compound & symmetry & system & method & remark & result & lab value \\
\hline
YbTe (ytterbium(II) telluride) & - & (001) slab, about 12 Å thick, with Pb for the outermost Yb & PBEsol & 4f levels left out & electronic density of states near the Fermi level (within about 0.2 eV) 2.159 states/eV per atom & - \\
(10-10) alpha-zirconium surface & P6_3/mmc, No. 194 & 8.3 Å film & PBE & doubtful: it includes the strain energy of another functional's geometry & surface energy 1.8 J/m^2 & Zr (α (hcp), P63/mmc): mean surface energy = 1.9 J/m² \\
intermetallic TiTaNb3Ru5 & Pm, No. 6 & - & PBE & - & cell length a 6.939 angstrom; cell length b 3.099 angstrom; lattice parameter c 7.320 angstrom & - \\
ruthenium cobalt zinc germanide RuCoZnGe & F-43m, No. 216 & - & PBEsol & - & bulk elastic modulus 218 GPa & - \\
BaAg2SnSe4 & I222 & (001) surface, 12.9 Å film & HSE06@PBE & - & electron affinity 4.0 eV & - \\
Bi2Te3 & R-3m & sheet, 1 layer & PBE+D3(BJ) & - & calculated VBM–CBM gap 1.1 eV & Bi2Te3 (R-3m): band gap = 0.1 eV (film, 2 layers, Scanning tunnelling spectroscopy) \\
(1 1 0) CsCl-type CoBe surface & - & 7.3 Å film & PBEsol & doubtful: it includes the strain energy of another functional's geometry & surface energy 3.5 J/m^2 & - \\
hafnium titanium nitride Hf2TiN3 & Immm, No. 71 & - & PBE & - & cell length a 3.158 angstrom; cell length b 4.454 angstrom; lattice parameter c 9.453 angstrom & - \\